{"formula": "Mn6Ga2C", "sg": "P4/mmm", "xc": "r2SCAN meta-GGA", "ΔH_f [eV per atom]": -0.16}
{"formula": "Zn8Sr3", "sg": "Immm", "xc": "r²SCAN, for the best-conducting or the mean polarisation", "energy of the first plasmon for the polarisation of highest conductivity or averaged over polarisations [eV]": 10.49}
{"formula": "In2BiTe3", "sg": "P-3m1", "xc": "r²SCAN+rVV10", "V/N [Å³ per atom]": 31.7}
{"formula": "Al2Mo3C", "sg": "P4132", "xc": "r²SCAN, intrinsic part, bands filled at 300 K", "SHC for spin along the spin-current direction (r2SCAN) [ħ/e S/cm]": 0, "spin Hall conductivity (r2SCAN) [ħ/e S/cm]": -226}
{"formula": "LaTa3O9", "sg": "P21/m", "xc": "HSE06 hybrid DFT", "net magnetization [μ_B/atom]": 0.00}
{"formula": "MoTeSe", "sg": "P-3m1", "xc": "HSE06, with r²SCAN's spin-orbit correction", "calculated bandgap of the photodiode absorber [eV]": 0.93}
{"formula": "tetradymite-type Sb2Te2Se", "sg": "R-3m", "xc": "an independent-particle absorption spectrum (r²SCAN+D4, shifted to HSE06's gap)", "calculated absorption onset offset E_onset − E_g [eV]": 0.36, "birefringence Δn at 589 nm": 1.444, "589 nm refractive index": 5.71}
{"formula": "AlAgTeS", "sg": "Cc", "xc": "HSE06 hybrid DFT", "V/N [Å³ per atom]": 25.8}
{"formula": "spinel In5CuS8", "xc": "r2SCAN meta-GGA", "static dielectric constant κ": 13.2}
{"formula": "NbHf4N4", "sg": "I4/m", "xc": "r2SCAN meta-GGA", "ratio of the second-largest to the largest principal plasma energy": 1, "α_sol (flat surface) [%]": 40, "daylight transmittance at a film thickness of 10 nm [%]": 25, "plasmonic figure of merit −ε′/ε″ at 633 nm": 0.08, "R at 633 nm [%]": 59, "reflectance difference between polarizations at 633 nm [points]": 21}
{"formula": "LiZrS2", "sg": "R-3m", "xc": "r²SCAN+rVV10", "ΔH_f [eV per atom]": -1.77}
{"formula": "titanium(III) oxyfluoride", "sg": "P4/mmm", "xc": "r²SCAN+rVV10", "degree of current spin polarization (negative when minority-spin dominated) [%]": 0.00, "v_F (rms) [10⁵ m/s]": 4.86, "smallest principal plasma frequency [eV]": 1.64, "ρ × λ [10⁻¹⁶ Ω m²]": 11.7, "product of bulk resistivity and mean free path along the most favourable axis [10⁻¹⁶ Ω m²]": 8.4, "ρ × λ (worst-case axis) [10⁻¹⁶ Ω m²]": 54.9}
{"formula": "Sc2YTe", "sg": "Cmcm", "case": "(010)-oriented surface", "xc": "r²SCAN+rVV10", "surface energy σ [J m⁻²]": 1.12}
{"formula": "Ga2Pr2Ge", "sg": "Immm", "xc": "r²SCAN, with independent particles", "optical constant k of the film at 365 nm": 3.02, "real part of the film's complex refractive index at 365 nm": 2.38}
{"formula": "ε-indium sulfide", "xc": "derived from AMSET without the carriers' screening of phonons (r²SCAN's bands fitted to HSE06's, with spin-orbit coupling), and from the phonons' Boltzmann equation (r²SCAN)", "p-type zT_max at 600 K with κ_lat extrapolated from 300 K": 0.287}
{"formula": "L21 AlNbRu2", "xc": "r2SCAN meta-GGA", "V/N [Å³ per atom]": 14.6, "observed": "volume 14.43 Å³/atom (diffraction)"}
{"formula": "half-Heusler PtScSb", "xc": "r²SCAN+rVV10", "net magnetization [μ_B/atom]": 0.00}
{"formula": "InNiY", "sg": "P-62m", "case": "(11-21)-oriented surface, no spin", "xc": "r2SCAN meta-GGA", "surface energy σ [J m⁻²]": 1.20}
{"formula": "rock-salt MnO", "sg": "Fm-3m", "case": "temperature: 300", "xc": "Boltzmann equation in the hybrid HSE06", "remark": "without scattering by spins", "average κ_L at 300 K (HSE06, BTE) [W/m·K]": 12.81, "phonon thermal conductivity κ_ph in the direction where it is lowest, from the Boltzmann equation with HSE06 at 300 K [W/m·K]": 12.81, "κ_L anisotropy (max/min) at 300 K from the HSE06 phonon BTE": 1.00, "observed": "thermal conductivity 0.1 W/(cm K) (single crystal, 310 K, Verneuil-grown, unannealed)"}
{"formula": "Ag2Li2Na", "sg": "P4/mmm", "xc": "G0W0@r²SCAN", "τ_e at 2 eV (G₀W₀) [fs]": 4.3, "G0W0 electron inelastic scattering length at 2 eV [nm]": 3.8, "G0W0 electron inelastic scattering length at 5 eV [nm]": 1.04, "G0W0 quasiparticle lifetime of holes 2 eV below the Fermi level [fs]": 3.7, "G0W0 hole inelastic mean free path at 2 eV [nm]": 3.1}
{"formula": "B1 magnesium sulfide", "case": "temperature: 300", "xc": "HSE06 hybrid DFT", "HSE06 κ_ph(300 K) along the crystallographic c axis from the Peierls–Boltzmann equation [W/m·K]": 15.74}
{"formula": "germanium ditelluride", "sg": "P21/c", "xc": "rev-vdW-DF2", "crystal density [g/cc]": 5.72, "energy relative to competing phases [meV/atom]": 91, "D(E_F) [per eV per atom]": 0.21}
{"formula": "YLiB12", "sg": "Fm-3m", "xc": "r2SCAN meta-GGA", "ΔH_f [eV per atom]": -0.32}
{"formula": "ZnLa2O4", "sg": "Pnma", "xc": "r2SCAN meta-GGA", "shear elastic modulus [GPa]": 39, "elastic modulus [GPa]": 103}
{"formula": "monoclinic Mo9O26", "sg": "P2/c", "xc": "r²SCAN+U", "bulk modulus [GPa]": 99}
{"formula": "MgCd2Se2S", "sg": "Cmc21", "xc": "DD-r²SCANH with spin-orbit coupling", "calculated band gap [eV]": 2.98}
{"formula": "FeAs2O6", "sg": "P-31m", "case": "temperature: 300", "xc": "Boltzmann equation in PET-OMat, on a structure that the potential relaxed and DFT didn't", "average phonon linewidth as a percentage of frequency at 300 K from a BTE calculation with a machine learning potential (MLP) [%]": 1.10, "wave-like tunneling fraction of κ_L at 300 K from the Boltzmann transport equation with a machine learning potential [%]": 3.00, "four-phonon scattering fraction for heat-carrying phonons at 300 K (BTE, MLIP) [%]": 5.0, "phonon MFP at 50% of cumulative κ_L at 300 K from the Boltzmann transport equation with an MLIP [nm]": 33.5}
{"formula": "GaLa3O6", "sg": "Cmc21", "xc": "r2SCAN meta-GGA", "largest eigenvalue of κ_lat (r2SCAN, phonon BTE, T = 300 K) [W/m·K]": 4.17}
{"formula": "Mg2TeSe", "sg": "R3m", "xc": "r2SCAN meta-GGA", "calculated lowest direct bandgap [eV]": 2.38}
{"formula": "alpha-cesium chloride", "xc": "PBE0", "calculated lowest direct bandgap [eV]": 7.15, "calculated band gap in the presence of spin-orbit coupling [eV]": 7.08, "crystal density [g/cc]": 3.86, "energy relative to competing phases [meV/atom]": 38, "observed": "band gap 8.3 eV, band gap 8.0 eV, density 3.988 g/cm³ (CsCl structure, 298 K, X-ray density, X-ray diffraction)"}
{"formula": "stannite-type GaZn2CuSe4", "case": "(001)-oriented surface", "xc": "r2SCAN meta-GGA", "surface energy σ [J m⁻²]": 0.57}
{"formula": "MoHfO4", "sg": "Cmmm", "xc": "r²SCAN0", "V/N [Å³ per atom]": 11.9}